compound & space group & system & theory & remark & result & measured \\
\hline
Ca3PbN & Pm-3m & - & r2SCAN & - & net magnetic moment μ 0.09 μB/atom & - \\
CsNaAc$_{2}$O$_{4}$ & R3m & - & r2SCAN & - & E$_{f}$ -2.72 eV/atom & - \\
NaGa$_{2}$Al$_{2}$ & P-3m1 & - & r2SCAN & - & E$_{f}$ 0.06 eV/atom & - \\
AgScMo$_{2}$O$_{8}$ & P-3m1 & - & r2SCAN, of the electrons alone, at long wavelengths & - & refractive index 1.928; birefringence 0.139 & - \\
half-Heusler ZrCoBi & - & - & r2SCAN & - & net magnetic moment μ 0.00 μB/atom & - \\
K$_{2}$Lu$_{3}$Zn$_{6}$Ge$_{4}$ & P-3m1 & wavelength: 633, thickness: 10 & r2SCAN & - & plasma energy (minimum over polarisation directions) 0.20 eV; middle principal plasma frequency normalised by the highest 1; reflectance at 633 nm 44 %; plasmonic figure of merit −ε′/ε″ at 633 nm 0.00; L* colour parameter 74; a* -3 & - \\
Ca$_{5}$Pb$_{3}$ & P6$_{3}$/mcm & - & r2SCAN+rVV10 & - & cell volume per atom 32.6 A^3/atom & - \\
Y$_{3}$Ru$_{2}$Ge$_{3}$ & Cmcm & - & r2SCAN & - & current spin polarization P (majority minus minority) 0.0 %; minimum plasma frequency over all directions 1.72 eV; highest Drude plasma frequency along any direction 2.79 eV; resistivity scaling figure of merit ρ$_{0}$ × λ 34.0 10⁻¹⁶ Ω m²; minimum ρλ over the transport axes 21.8 10⁻¹⁶ Ω m²; resistivity scaling figure of merit ρ$_{0}$ × λ (worst axis) 50.6 10⁻¹⁶ Ω m² & - \\
calcium cyanamide & P6$_{3}$/mmc & - & r2SCAN & without LO-TO splitting & ω$_{max}$(Γ) 2222 cm⁻¹ & CaCN2 (R-3m): highest zone-centre phonon = 2031 cm⁻¹ (powder, IR absorption) \\
CaIrB & P213 & - & r2SCAN & - & E$_{f}$ -0.53 eV/atom & - \\
sodium hydride & P6$_{3}$/mmc & - & a learned potential, on a structure that the potential relaxed and DFT didn't & - & volume after relaxation with a machine-learning interatomic potential instead of DFT 16.25 A^3/atom; MLIP formation energy (MLIP-relaxed structure, no DFT relaxation) -0.241 eV/atom; MLP-predicted formation energy with respect to competing phases for a structure relaxed by the MLP only, without DFT 30 meV/atom & NaH (Fm-3m): volume = 14.53 Å³/atom (diffraction), formation enthalpy = -56.3 kJ/mol (at 298 K, from a table of selected values) \\
Li$_{4}$MoO$_{5}$ & P-1 & - & r2SCAN & - & cell volume per atom 8.8 A^3/atom & volume = 8.91 Å³/atom (diffraction) \\